Simulation summary

Calculations on Ca10LiIn [P-1] with PET-OMat-S (machine-learned potential) yield a bulk modulus B of 18 GPa. With DFT-r2SCAN, we obtain for hexagonal dipotassium disulfide [#189] a formation enthalpy of -1.12 eV/atom. In experiments on it, the formation enthalpy is -432 kJ/mol for K2S2 (powder, 298.15 K, National Bureau of Standards selected value from evaluated thermochemical measurements). Calculations on monoclinic La$_4$CSe$_3$ [#13] with r2SCAN+D3(BJ)-ATM yield a N(E) within ~0.4 eV of E$_F$ of 0.386 states/eV per atom. Calculations on monoclinic bismuth diselenide [#12] with HSE06+D3 yield a cell volume per atom of 27.9 Å^3/atom. With DFT-r2SCAN, we obtain for Bi$_\text{Si}$ in orthorhombic WHfSi [#62] (substituted fraction x = 1/8) a unit-cell parameter a of 6.959 Å, a b lattice parameter of 3.557 Å, a unit-cell parameter c of 8.229 Å, a ⟨d⟩ from the doped site to its 9 NNs of 2.829 Å and a relative change in volume per atom of 3.277 %. With DFT-r2SCAN, we obtain for the (100) surface of Rh8Sn [I4/mmm] (8.1 Å film) an average nearest-neighbor distance ⟨d$_{NN}$⟩ of 2.620 Å, a distance between the top and bottom atomic planes of the slab of 6.625 Å and a minimum distance between any two atoms of 2.549 Å. Calculations on tetragonal ZnAuSrSi$_2$ [#119] with SevenNet-l3i5 (machine-learned potential) yield a formation enthalpy of -0.44 eV/atom. With DFT-PBEsol, we obtain for tetragonal Ga$_2$ZnAuBa [#119] a N(E) within ~0.2 eV of E$_F$ of 0.610 states/eV per atom. Calculations on the (110) monoclinic Al$_5$Ga$_4$Zn surface [#10] (6.1-Å-thick slab) with DFT (LDA) yield a work function φ of 4.46 eV. With r2SCAN+D3(BJ), we obtain for v$_\text{Hf}^{0}$ in rhombohedral Sn$_2$HfS$_3$Se$_3$ [#146] (36-site supercell) a mean outward NN displacement Δr around the defect of -0.023 Å and a largest displacement magnitude among host-lattice atoms of 0.078 Å. Calculations on a neutral H interstitial in Cd2HgTe3 [P3m1] (36-atom cell, from the pure elements) with DFT-r2SCAN (remark: doubtful) yield a formation energy of 1.46 eV. Calculations on W substituting for Cu in delafossite LaCuO2 [R-3m] (1 in 8) with mBEEF (remark: doubtful: it includes the strain energy of another functional's geometry) yield a substitutional energy of 3.79 eV. Calculations on the (110) cubic SnNiMn surface [#216] (8.2-Å-thick slab) with DFT (LDA) (remark: doubtful: it includes the strain energy of another functional's geometry) yield an E$_{surf}$ of 1.56 J/m². Calculations on Cu$_\text{Cd}$ (site 1 of 2) in orthorhombic Cd$_3$MgTe$_4$ [#38] (substituted fraction x = 1/12) with WC yield a substitutional energy of 1.49 eV. Calculations on the (010) surface of TiV2C2 [Immm] (4.0 Å film) with PBEsol+DMFT yield a largest lasting magnetic moment of any d shell in the paramagnetic regime of 0.285 Bohr magnetons, a largest instantaneous d-electron local moment of 1.811 Bohr magnetons and an effective mass enhancement of 1.276. With HISS, we obtain for Sc3P2Bi [P63/mmc] a N(E) within ~0.4 eV of E$_F$ of 0.272 states/eV per atom.